At the DFT-PBEsol level, fcc copper shows a volumetric mass density of 9.206 g cm⁻³, an average nearest-neighbor distance of 2.531 angstrom, a unit-cell parameter a of 3.579 angstrom and a mean distance d_avg of the 12 nearest atoms from the Cu site of 2.531 angstrom. Experimentally, it has a density of 8960 kg/m³, or 8.96 g/cm³ (at STP) and a = 3.61 Å (fcc, 298 K).
According to DFT-PBE, monoclinic CSi11 (space group Cm) has a volumetric mass density of 2.399 g cm⁻³, an average nearest-neighbor distance of 2.214 angstrom, a unit-cell parameter a of 16.29 angstrom, a lattice parameter b of 3.736 angstrom, a lattice parameter c of 7.501 angstrom and a conventional unit cell angle β of 103.3 °.
At the DFT-r2SCAN level, monoclinic aluminum tantalate (space group Cm) (Cm order with 50% unlike pairs) shows a volumetric mass density of 5.935 g cm⁻³ and an average nearest-neighbor distance of 1.819 angstrom. When AlTaO4 (alumotantite, Pbcn) is measured, the density is 7.47 g/cm³.
According to DFT-PBEsol, rhombohedral ordered PbHf0.5Ti0.5O3 (space group R3m) has a volumetric mass density of 9.286 g cm⁻³, an average nearest-neighbor distance of 2.057 angstrom, a unit-cell parameter a of 5.689 angstrom, a lattice parameter c of 14.11 angstrom and a shortest Pb nearest-neighbor distance of 2.465 angstrom.
At the DFT-PBE level, hexagonal MoHfN2 (space group P-6m2) shows a volumetric mass density of 9.871 g cm⁻³, an average nearest-neighbor distance of 2.099 angstrom, a unit-cell parameter a of 3.636 angstrom, a lattice parameter c of 4.444 angstrom and a mean distance d_avg of the 4 nearest atoms from the Hf site of 2.130 angstrom.
According to DFT-PBEsol, monoclinic Zn2MgO3 (space group Cm) (Cm order with 50% unlike pairs) has a volumetric mass density of 4.740 g cm⁻³, an average nearest-neighbor distance of 1.969 angstrom, a unit-cell parameter a of 11.77 angstrom, a lattice parameter b of 3.260 angstrom, a lattice parameter c of 7.653 angstrom and a conventional unit cell angle β of 104.4 °.
At the DFT-PBEsol level, β-lithium phosphate shows a volumetric mass density of 2.502 g cm⁻³, an average nearest-neighbor distance of 1.689 angstrom, a unit-cell parameter a of 6.088 angstrom, a lattice parameter b of 5.221 angstrom, a lattice parameter c of 4.835 angstrom and a mean distance d_avg of the 4 nearest atoms from the P site of 1.550 angstrom. As measured, Li3PO4 (Pmn21) has a density of 2.479 g/cm³ (lithiophosphate, X-ray density from cell) and a = 6.115, b = 5.239, c = 4.855 Å (diffraction, on the paper's own axes).
At the DFT-PBEsol level, orthorhombic TiSi2O6 (space group C222) shows a volumetric mass density of 2.353 g cm⁻³, an average nearest-neighbor distance of 1.641 angstrom, a unit-cell parameter a of 5.150 angstrom, a lattice parameter b of 9.424 angstrom, a lattice parameter c of 5.818 angstrom and a mean distance d_avg of the 4 nearest atoms from the Ti site of 1.799 angstrom.
According to DFT-PBEsol, Cd2ZnF6 (space group P-3m1) has a volumetric mass density of 6.121 g cm⁻³, an average nearest-neighbor distance of 2.208 angstrom, a unit-cell parameter a of 3.764 angstrom, a lattice parameter c of 8.937 angstrom and a mean distance d_avg of the 8 nearest atoms from the Zn site of 2.207 angstrom.
According to DFT-PBEsol, monoclinic NiPt2Fe (space group P2/m) has a volumetric mass density of 15.77 g cm⁻³, an average nearest-neighbor distance of 2.619 angstrom, a unit-cell parameter a of 4.526 angstrom, a lattice parameter b of 2.693 angstrom, a lattice parameter c of 4.652 angstrom and a conventional unit cell angle β of 110.4 °. Experiment gives NiPt2Fe (ferronickelplatinum, P4/mmm) a density of 15.39 g/cm³.
According to DFT-PBEsol, SrPbHf2O6 (space group P42/mcm) has a volumetric mass density of 9.165 g cm⁻³, an average nearest-neighbor distance of 2.176 angstrom, a unit-cell parameter a of 5.724 angstrom and a lattice parameter c of 8.269 angstrom.
According to DFT-PBEsol, orthorhombic TiSnBa2O6 (space group Pmm2) has a volumetric mass density of 6.675 g cm⁻³, an average nearest-neighbor distance of 2.127 angstrom, a unit-cell parameter a of 4.049 angstrom, a lattice parameter b of 8.051 angstrom, a lattice parameter c of 4.100 angstrom and a mean distance d_avg of the 12 nearest atoms from the Ba site of 2.870 angstrom.
According to DFT-PBE, triclinic ordered Mg2ZrSn0.5Si0.5N4 (space group P1) has a volumetric mass density of 4.171 g cm⁻³, an average nearest-neighbor distance of 1.983 angstrom, a unit-cell parameter a of 5.271 angstrom, a lattice parameter b of 5.910 angstrom, a lattice parameter c of 6.883 angstrom and a mean distance d_avg of the 4 nearest atoms from the Zr site of 2.083 angstrom.
At the DFT-PBE level, tetragonal aluminum arsenate (space group I-4) shows a volumetric mass density of 2.693 g cm⁻³, an average nearest-neighbor distance of 1.715 angstrom, a unit-cell parameter a of 5.177 angstrom, a lattice parameter c of 7.634 angstrom and a mean distance d_avg of the 4 nearest atoms from the As site of 1.706 angstrom. In the lab, AlAsO4 (P3121) shows a density of 3.25 g/cm³.
At the DFT-PBEsol level, Al (space group Fm-3m) shows a volumetric mass density of 2.760 g cm⁻³ and a unit-cell parameter a of 4.019 angstrom. Experimentally, it has a density of 2.7 g/cm³ (fcc) and a = 4.046 Å.
According to DFT-PBE, tetragonal ordered In0.8Al0.2P0.2As0.8 (space group I4mm) has a volumetric mass density of 5.949 g cm⁻³, an average nearest-neighbor distance of 2.699 angstrom, a unit-cell parameter a of 3.940 angstrom, a lattice parameter c of 29.38 angstrom and a mean distance d_avg of the 6 nearest atoms from the Al site of 2.698 angstrom.
At the DFT-r2SCAN level, hexagonal magnesium diboride shows a volumetric mass density of 2.671 g cm⁻³, an average nearest-neighbor distance of 2.010 angstrom, a unit-cell parameter a of 3.064 angstrom, a lattice parameter c of 3.512 angstrom and a mean distance d_avg of the 12 nearest atoms from the Mg site of 2.493 angstrom. As measured, MgB2 (P6/mmm) has a density of 2.57 g/cm³ and a = 3.086, c = 3.524 Å (hexagonal).
According to DFT-PBE, tetragonal ordered CdS0.5Se0.5 (space group P4/mmm) has a volumetric mass density of 6.310 g cm⁻³, an average nearest-neighbor distance of 2.806 angstrom, a unit-cell parameter a of 3.968 angstrom, a lattice parameter c of 5.613 angstrom and a mean distance d_avg of the 6 nearest atoms from the Cd site of 2.806 angstrom.
According to DFT-r2SCAN, monoclinic FeMgO2 (space group C2/m) (remark: not the ground state) has a volumetric mass density of 4.886 g cm⁻³, an average nearest-neighbor distance of 2.081 angstrom, a unit-cell parameter a of 5.208 angstrom, a lattice parameter b of 2.937 angstrom, a lattice parameter c of 5.230 angstrom and a conventional unit cell angle β of 107.7 °.
According to DFT-PBE, Pb3Si3N8 (space group P-6) has a volumetric mass density of 6.846 g cm⁻³, an average nearest-neighbor distance of 1.867 angstrom, a unit-cell parameter a of 8.436 angstrom, a lattice parameter c of 3.219 angstrom and a mean distance d_avg of the 4 nearest atoms from the Pb site of 2.151 angstrom.
According to DFT-PBEsol, SrPbTi2O6 (space group Fm-3m) has a volumetric mass density of 6.773 g cm⁻³, an average nearest-neighbor distance of 2.115 angstrom, a unit-cell parameter a of 7.814 angstrom and a mean distance d_avg of the 12 nearest atoms from the Pb site of 2.763 angstrom.
According to DFT-PBEsol, hexagonal ordered Hf0.5Zr0.5N (space group P-6m2) has a volumetric mass density of 10.67 g cm⁻³, an average nearest-neighbor distance of 2.261 angstrom, a unit-cell parameter a of 3.144 angstrom, a lattice parameter c of 5.414 angstrom and a mean distance d_avg of the 6 nearest atoms from the Zr site of 2.271 angstrom.
At the DFT-PBEsol level, galena (lead sulfide) (space group Fm-3m) shows a volumetric mass density of 7.748 g cm⁻³, an average nearest-neighbor distance of 2.949 angstrom, a unit-cell parameter a of 5.898 angstrom and a mean distance d_avg of the 6 nearest atoms from the Pb site of 2.949 angstrom. In the lab, it shows a density of 7.6 g/cm³ (rock salt, 300 K) and a = 5.95 Å (rock salt).
According to DFT-PBEsol, ErNb (space group P-6m2) has a volumetric mass density of 10.12 g cm⁻³, an average nearest-neighbor distance of 3.085 angstrom, a unit-cell parameter a of 3.085 angstrom, a lattice parameter c of 5.178 angstrom and a mean distance d_avg of the 12 nearest atoms from the Nb site of 3.114 angstrom.